Zn5La (P6/mmm) | DFT-PBE | cell volume per atom: 18.1 Å³/atom [experimental value: volume 18.36 Å³/atom (296 K, diffraction)]
Ni2ScSe3F (P-6m2) | DFT-PBEsol | cell volume per atom: 15.2 Å³/atom
Al2O3 (R-3) | rigid-ion Morse (force field) | cell volume per atom: 8.6 Å³/atom [experimental value: Al2O3 (R-3c): volume 8.50 Å³/atom (diffraction)]
sulphur (P3221) | PBE+D4 | cell volume per atom: 23.6 Å³/atom [experimental value: S (Fddd): volume 25.52 Å³/atom (diffraction)]
BeO (F-43m) | DFT-PBEsol | cell volume per atom: 6.9 Å³/atom [experimental value: BeO (P63mc): volume 6.90 Å³/atom (diffraction)]
Cd2CaP2 (P-3m1), +1% biaxial strain parallel to (0001) | PET-OMat-S (machine-learned potential) | cell volume per atom: 23.1 Å³/atom [experimental value: unstrained Cd2CaP2 (P-3m1): volume 22.28 Å³/atom (diffraction)]
CrNb2Hf2N5 (R3m) | DFT-PBEsol | cell volume per atom: 10.4 Å³/atom
CoPd (Pmmn), -0.75% biaxial strain in the (010) plane | MEAM (force field) (remark: doubtful: it relaxed to a cell whose proportions differ from the given one's by over 8%) | cell volume per atom: 12.9 Å³/atom
hcp cobalt | DFT (LDA) | cell volume per atom: 10.1 Å³/atom [experimental value: volume 11.08 Å³/atom (diffraction)]
BST50 (I4mm) | DFT-PBEsol | cell volume per atom: 12.3 Å³/atom
LiAgH2O2 (Pm), at p = 4 GPa | PET-OMat-S (machine-learned potential) | cell volume per atom: 9.8 Å³/atom
cadmium(II) oxide (P4/nmm) | PBE+D3(BJ) | cell volume per atom: 13.9 Å³/atom [experimental value: CdO (Fm-3m): volume 12.94 Å³/atom (diffraction)]
Al8Cr4Er (I4/mmm) | DFT-PBE | cell volume per atom: 15.4 Å³/atom
VInCs4P4 (I222) | DFT-PBE | cell volume per atom: 36.0 Å³/atom
TiNiLa2O6 (P4/mmm), at p = 6 GPa | PET-OMat-S (machine-learned potential) | cell volume per atom: 11.8 Å³/atom
NiCoO2 (P2/m) | SevenNet-l3i5 (machine-learned potential) (remark: doubtful: it relaxed to a cell whose proportions differ from the given one's by over 8%) | cell volume per atom: 9.6 Å³/atom